First-principles data

In experiments on ZnTe (F-43m), the longitudinal speed of sound is 3.8 km/s (298 K) and the Debye temperature is 220 K (from elastic constants, from measured elastic constants).
Q: What does PBEsol give for ZnTe?
A: The longitudinal wave velocity of the polycrystalline aggregate is 3.819 km s⁻¹, the transverse acoustic velocity v$_{T}$ in polycrystalline form is 2.066 km s⁻¹ and the Debye temperature from elastic constants is 226.2 K.

As measured, LiZnP (F-43m) has a band gap of 2.04 eV (direct).
Task: estimate the HSE06@PBE result for Nowotny–Juza LiZnP.
Answer: theoretical E$_{g}$ 1.9 eV

Experiment gives GaAs (F-43m) at ambient pressure a volume of 22.59 Å³/atom (diffraction).
Task: estimate the GFN1-xTB (tight binding) result for GaAs (at 1.5 GPa).
Answer: atomic volume 23 Å³/atom

Q: What does PBEsol give for NiZn3 (P4/mmm)?
A: The atomic volume is 13 Å³/atom.

Task: estimate the LDA result for hcp Hf (P6$_{3}$/mmc, hexagonal).
Answer: out-of-plane (c-axis) ρλ product 11.28 10⁻¹⁶ Ω m²

Experiment gives unstrained BaS (Fm-3m) a volume of 32.58 Å³/atom (diffraction).
Q: What does PBE+D3 give for NaCl-type BaS (ε$_{biax}$ = -1% in the (001) plane)?
A: The atomic volume is 32 Å³/atom.

Q: What does PBEsol give for Cu3AlGa2O6 (C2/m)?
A: The ρ is 5.912 g/cm^3, the mean nearest-neighbour (NN) spacing is 1.878 Å, the lattice constant a is 5.081 Å, the cell parameter along the b axis is 8.802 Å, the c-axis length is 5.937 Å and the β (conventional cell) is 106.6 °.

Task: estimate the PBEsol result for hexagonal close-packed Re (ε$_{biax}$ = +3% in the (10$\bar{1}$0) plane) (remark: without LO-TO splitting).
Answer: highest-frequency Γ mode without LO–TO splitting 115 cm-1